First-principles data

compound & space group & case & method & remark & computed smallest direct gap [eV] & measured \\
\hline
MgSc2C2 & P-6m2 & +0.5% biaxial strain in the (0001) plane & DFT-HSE06 & - & 0.733 & - \\
trigonal Ga3 In5 S2 Se6 & P3m1, #156 & - & HSE06@PBE & - & 1.161 & - \\
rhombohedral As1 Ga1 P2 Se6 & R3, #146 & - & GW (G0W0 from PBE) & - & 1.336 & - \\
PbCaZr2O6 & I-42m & - & DFT-PBE & - & 3.329 & - \\
monoclinic Al2 Nb1 O8 Ta1 & Cm, #8 & biaxial ε_∥ = -0.75%, (001) plane & HSE06@PBE & - & 5.888 & - \\
trigonal Ba3 Cd1 O9 Ta2 & P-3m1, #164 & - & HSE06@PBE & - & 5.412 & - \\
trigonal ordered Cd0.5Hg0.5S & P3m1, #156 & +2% uniaxial deformation along [11-20] & DFT-r2SCAN & - & 0.455 & - \\
Sc3InGaN5 & I4mm & +1% uniaxial strain along [001] & PBE0 & - & 2.308 & - \\
trigonal ordered In0.5Ga0.5P & P3m1, #156 & - & DFT-PBEsol & - & 0.606 & In0.5Ga0.5P (alloy, F-43m): band gap = 1.9 eV (295 K) \\
Cd2SeTe & R3m & - & PBE0 & - & 1.725 & - \\
tetragonal Ga1 K1 Se2 & I-42d, #122 & - & RPBE & - & 1.729 & - \\
Na2Te & Fm-3m & +1.6% uniaxial strain along [111] & GW (G0W0 from PBE) & - & 3.309 & - \\
orthorhombic Ge1 Hf2 O8 Si1 & Cmm2, #35 & - & HSE03 & - & 4.320 & - \\
trigonal Cd1 Se3 Zn2 & P3m1, #156 & - & HSE06@PBE & doubtful: differences from other cells or methods may come from unequal k-meshes, smearings or other settings & 1.544 & - \\
monoclinic Al1 N7 Sc3 Y3 & Cm, #8 & with the lattice vectors of Sc3In3AlN7 & r2SCAN+rVV10 & - & 1.054 & - \\
tiemannite (HgSe) & - & +2.4% biaxial (111) strain at constant perpendicular cell length & r2SCANh & - & 0.234 & unstrained HgSe (F-43m): band gap = 0.0 eV (zero-gap material) \\